First-principles data

DFT (r2SCAN) predicts that TaCoSi [Pnma, No. 62] has a mean atomic volume of 13.0 Å³/atom.
hybrid DFT (HSE06) predicts that BaSnIr2O6 [C2/m, No. 12] has a mean atomic volume of 15.6 Å³/atom.
DFT (r2SCAN) predicts that SiO2 [C2, No. 5] has a mean atomic volume of 14.9 Å³/atom. As measured, SiO2 (P3221) has a volume of 12.56 Å³/atom (diffraction).
DFT (PBEsol) predicts that Sc2SeS [R3m, No. 160] has a mean atomic volume of 18.3 Å³/atom.
r2SCAN+rVV10 predicts that Ag2Mg5Cd3I18 [P321, No. 150] has a mean atomic volume of 33.9 Å³/atom.
DFT (r2SCAN) predicts that ScAsSe [P4/nmm, No. 129] has a mean atomic volume of 19.6 Å³/atom.
DFT (r2SCAN) predicts that Ca3YO4 [Pm-3m, No. 221] has a mean atomic volume of 13.7 Å³/atom.
DFT (r2SCAN) predicts that Sn2OIF [P21/m, No. 11] has a mean atomic volume of 23.3 Å³/atom.
r2SCAN+rVV10 predicts that LiSr9Zn4Sb9 [Pmc21, No. 26] (ISPIN = 1) has a mean atomic volume of 30.4 Å³/atom.
hybrid DFT (HSE06) predicts that BaC2O5 [Pna21, No. 33] has a mean atomic volume of 14.7 Å³/atom.
DFT (r2SCAN) predicts that Ta2Zn3Al14Ge [R-3m, No. 166] has a mean atomic volume of 15.9 Å³/atom.
hybrid DFT (HSE06) predicts that Mg2CdTe3 [P42/mmc, No. 131] has a mean atomic volume of 42.5 Å³/atom.
r2SCAN+rVV10 predicts that HgCd2 [I4/mmm] has a mean atomic volume of 22.1 Å³/atom.
r2SCAN+rVV10 gives NiZrS2 [P3m1, No. 156] a mean atomic volume of 16.8 Å³/atom.
DFT (r2SCAN) predicts that Pb9Cu4Se9S2 [C2/m, No. 12] has a mean atomic volume of 26.1 Å³/atom.
hybrid DFT (HSE06) predicts that CuHg2GaS4 [I-42m, No. 121] has a mean atomic volume of 22.2 Å³/atom.